Simulation summary

With PBEsol, we obtain for TiW3 in Fm-3m (remark: without LO-TO splitting) a highest zone-center phonon of 296 cm-1. With PBEsol, we obtain for NiAs-type niobium(II) sulfide (-2% uniaxial deformation along [1-100]) (remark: without LO-TO splitting) a highest zone-center phonon of 400 cm-1. With HSE06, we obtain for AlGa3N4 in R3m (-1.6% uniaxial deformation along [11-20]) (remark: without LO-TO splitting) a highest zone-center phonon of 800 cm-1. With vdW-DF2, we obtain for Ba2Mg in I4/mmm (remark: without LO-TO splitting) a highest zone-center phonon of 140 cm-1. Calculations on Cd3Hg2S3Te2 in R3m with PET-OMat-S (machine-learned potential) (remark: without LO-TO splitting) yield a highest zone-center phonon of 269 cm-1. With PBEsol, we obtain for CdMgPbSnTe4 in P2/m (remark: without LO-TO splitting) a highest zone-center phonon of 179 cm-1. With PET-OMat-S (machine-learned potential), we obtain for NbO9VW in P3m1 (remark: without LO-TO splitting) a highest zone-center phonon of 912 cm-1. Calculations on BeCdSe2 in Cm with PET-OMAD-S (machine-learned potential) (remark: without LO-TO splitting) yield a highest zone-center phonon of 499 cm-1. Calculations on indium monophosphide (InP) in Fm-3m (with the lattice vectors of ScP) with PBEsol (remark: without LO-TO splitting) yield a highest zone-center phonon of 239 cm-1. Measurements on unstrained InP (zinc blende (B3), F-43m) find a highest zone-centre phonon of 306.9 cm⁻¹ (confocal micro-Raman). Calculations on As4Se3Te3 in Cm (-1% biaxial strain in the (100) plane) with rVV10 (remark: without LO-TO splitting) yield a highest zone-center phonon of 215 cm-1. Calculations on PtRh4Ti in F-43m with SevenNet-l3i5 (machine-learned potential) (remark: without LO-TO splitting) yield a highest zone-center phonon of 322 cm-1. Calculations on Cd4HgSeTe4 in R3m (-0.75% biaxial strain parallel to (0001)) with Stillinger-Weber (force field) (remark: without LO-TO splitting) yield a highest zone-center phonon of 237 cm-1. Calculations on FeSi2 in P4/mmm (-2.4% biaxial strain in the (001) plane) with r2SCAN (remark: without LO-TO splitting) yield a highest zone-center phonon of 560 cm-1. Calculations on BaBiFMg in P4/nmm (-2% biaxial strain parallel to (001)) with r2SCAN (remark: without LO-TO splitting) yield a highest zone-center phonon of 279 cm-1. With PET-OMAD-S (machine-learned potential), we obtain for AlCuMg2S4 in I-4 (remark: without LO-TO splitting) a highest zone-center phonon of 429 cm-1. Calculations on OSe2VY in C2/m with r2SCAN (remark: without LO-TO splitting) yield a highest zone-center phonon of 499 cm-1.